With HSE, we obtain for Bi4 O18 Sb1 Si5 in Pm a mean atomic volume of 15 A^3/atom.
With r²SCAN, we obtain for As1 C36 Ga12 N11 Si36 in Cm a mean atomic volume of 11 A^3/atom.
With r²SCAN+U, we obtain for Na2MnCr2O6 in Cmcm a mean atomic volume of 11 A^3/atom.
With r²SCAN, we obtain for shandite Co₃InSnS₂ a mean atomic volume of 15 A^3/atom.
With r²SCAN, we obtain for B20 CrSi a mean atomic volume of 12 A^3/atom. When it is measured, the volume is 12.33 Å³/atom (diffraction).
With r²SCAN+rVV10, we obtain for Ge1 Sc1 Te3 in R-3 a mean atomic volume of 31 A^3/atom.
With r²SCAN, we obtain for Ho2In in P63/mmc a mean atomic volume of 27 A^3/atom. When Ho2In (P63/mmc) is measured, the volume is 26.87 Å³/atom (diffraction).
With HSE06+D3, we obtain for Ge2 P2 Se5 in P-3m1 a mean atomic volume of 20 A^3/atom.
With r²SCAN+U, we obtain for Mn2VO5 in C2/c a mean atomic volume of 12 A^3/atom.
With r²SCAN+rVV10, we obtain for Bi2 O4 Sr1 in C2/m a mean atomic volume of 18 A^3/atom.
Calculations on O1 Sn3 Zr5 in P6₃/mcm with r²SCAN yield a mean atomic volume of 20 A^3/atom.
With r²SCAN+rVV10, we obtain for Cu2HgSiSeS3 in Cm a mean atomic volume of 20 A^3/atom.
With r²SCAN+rVV10, we obtain for Br3 Cs1 In2 in Cmcm a mean atomic volume of 36 A^3/atom.
With r²SCAN+rVV10, we obtain for clinopyroxene NaScGe₂O₆ a mean atomic volume of 12 A^3/atom. In experiments on it, the volume is 12.38 Å³/atom (293 K, diffraction).
With r²SCAN, we obtain for Lu2Si2O7 in C2/m a mean atomic volume of 13 A^3/atom. In the lab, Lu2Si2O7 (C2/m) shows a volume of 12.51 Å³/atom (293 K, diffraction).
With r²SCAN, we obtain for O12 Sc4 Ti3 in R-3 a mean atomic volume of 11 A^3/atom.
With r²SCAN, we obtain for Sc3Au5 in P4/mmm a mean atomic volume of 19 A^3/atom.
Calculations on Ca7BeGe16O40 in Cm with r²SCANh yield a mean atomic volume of 11 A^3/atom.
With r²SCAN, we obtain for Ca5 Ir19 P12 in P-62m a mean atomic volume of 15 A^3/atom. When it is measured, the volume is 15.05 Å³/atom (diffraction).
Calculations on Lu3Pd4 in R-3 with r²SCAN+rVV10 yield a mean atomic volume of 19 A^3/atom.
Calculations on Hf4 N5 Zr1 in R-3m with r²SCAN yield a mean atomic volume of 12 A^3/atom.
With r²SCAN+rVV10, we obtain for Cu1 F1 Sr1 Te1 in P4/nmm a mean atomic volume of 20 A^3/atom.
Calculations on Hf2GaC in P63/mmc with GGA-PBEsol yield a mean atomic volume of 16 A^3/atom.
With r²SCAN, we obtain for Hf1 O6 Sc3 in P2₁/m a mean atomic volume of 11 A^3/atom.